Computed values

When CuS6Ti2Zr (#148) is calculated with a learned potential, which relaxed it where DFT didn't, the MLIP-relaxed volume is 18.28 Å3/atom, the formation energy after relaxation with a machine-learned potential only is -1.372 eV per atom and the E_hull (ML potential only, no DFT relaxation) is 44 meV atom⁻¹. When KNbO6W (#46) is calculated with DD-r2SCANH with spin-orbit coupling, the computed band-gap energy is 5.46 eV. We ran r²SCAN on AgNbO3 (#63) and found that its V/N is 12.1 Å3/atom. In experiments on AgNbO3 (Pbcm), the volume is 12.15 Å³/atom (292 K, diffraction). We ran r2SCAN+D4 on Cl5IO (#8) and found that its net magnetization is 0.00 μB per atom.